Calculated properties

Crystal	Symmetry	System	Method	Remark	Ionization potential (IP) [eV]	measured
Sn3S2Se4	-	two-dimensional crystal	DFT (PBEsol)	-	6.16	-
hexagonal Al2CO	P-6m2, #187	(11-20) surface plane, 6.9-Å-thick slab	DFT-LDA	-	5.47	-
rhombohedral InGaAsBi	R3m, #160	(11-20) surface plane, 11.0-Å-thick slab	DFT (PBEsol)	-	4.40	-
Ga2AlPAs2	I-4m2	(100) surface, 5.9 Å film	DFT (PBEsol)	-	5.22	-
SnSSe	-	two-dimensional crystal	PBE+D3	doubtful	6.30	-
tetragonal NiPtK4H4	P4/mmm, #123	(110) surface plane, 8.5-Å-thick slab	DFT (PBEsol)	-	2.42	-
cubic LiH	Fm-3m, #225	(110) surface plane, 4.2-Å-thick slab	rSCAN	-	4.22	-
hexagonal InS	P-6m2, #187	two-dimensional crystal, thickness 1 layer	r2SCAN+D3(BJ)	-	6.70	-
rhombohedral AlInPAs	R3m, #160	(11-20) surface plane, 10.3-Å-thick slab	revPBE	-	5.10	-
theta-Al2O3	C2/m, #12	(100) surface plane, 17.4-Å-thick slab	r2SCAN meta-GGA	-	7.11	-
orthorhombic AsN	Cmc21, #36	two-dimensional crystal, 3-layer slab	rev-vdW-DF2	-	5.11	-
tetragonal NbGaO4	I-4m2, #119	(100) surface plane, 7.6-Å-thick slab	DFT (PBE)	-	7.19	-
orthorhombic Ge2N2O	Cmc21, #36	(010) surface plane, 5.8-Å-thick slab	DFT (PBEsol)	-	6.44	-
tetragonal Al2GaAs3	I-4m2, #119	(100) surface plane, 6.0-Å-thick slab	DFT (PBEsol)	-	5.27	-
rhombohedral WMo3S4Se4	R3m, #160	two-dimensional crystal, 2-layer slab	rVV10	doubtful	4.60	-
RbSrCO3F	-	(11-20) film, about 8 Å thick, with Se for the outermost O	DFT (PBEsol)	-	5.03	-
rhombohedral GaIn4As2Sb3	R3m, #160	(11-20) surface plane, 4.4-Å-thick slab	r2SCAN meta-GGA	-	5.11	-
ordered CrBr1.5Cl1.5	-	two-dimensional crystal	PBE+rVV10L+U	doubtful	6.94	-
zinc-blende InP	F-43m, #216	(110) surface plane, 10.4-Å-thick slab	DFT (PBE)	-	5.19	ionisation energy 5.85 eV ((110) face, photoemission)
PbCl2-type BaF2	-	(001) surface plane, 16.0-Å-thick slab	revPBE	-	6.63	-
tetragonal HfO2	P42/nmc, #137	(100) surface plane, 3.6-Å-thick slab	HSE06@PBE	-	7.34	-
pyrite-type PtP2	-	(001) surface plane, 5.7-Å-thick slab	r2SCAN meta-GGA	-	5.59	-
wolframite-type TaScO4	-	(001) surface plane, 5.1-Å-thick slab	DFT (PBE)	-	6.82	-
orthorhombic SnTiS4	Imma, #74	(110) surface plane, 5.0-Å-thick slab	RPBE	-	5.91	-
orthorhombic tridymite (SiO2)	C2221, #20	(110) surface plane, 13.2-Å-thick slab	HSE06@PBE	-	7.88	SiO2 (amorphous): ionisation energy 9.4 eV
SbInSe2Te	-	sheet	r2SCAN+rVV10	doubtful	4.83	-
rhombohedral ordered AlP0.5As0.5	R3m, #160	(11-20) surface plane, 9.9-Å-thick slab	DFT-LDA	-	5.57	-
Ga2TeSe	P-3m1	sheet, 2 layers	r2SCAN+D3(BJ)	-	5.23	-
rhombohedral AlInS3	R3c, #161	(11-20) surface plane, 9.4-Å-thick slab	DFT (PBE)	-	6.05	-
monoclinic ordered MoS0.5Se1.5	Cm, #8	two-dimensional crystal, 3-layer slab	DFT-LDA	doubtful	4.85	-
rhombohedral Zn2Cd3S3Se2	R3m, #160	(11-20) surface plane, 4.0-Å-thick slab	r2SCAN+D3(BJ)	-	6.18	-
zinc-blende CuBr	-	(110) surface plane, 6.1-Å-thick slab	DFT (PBE)	-	5.21	-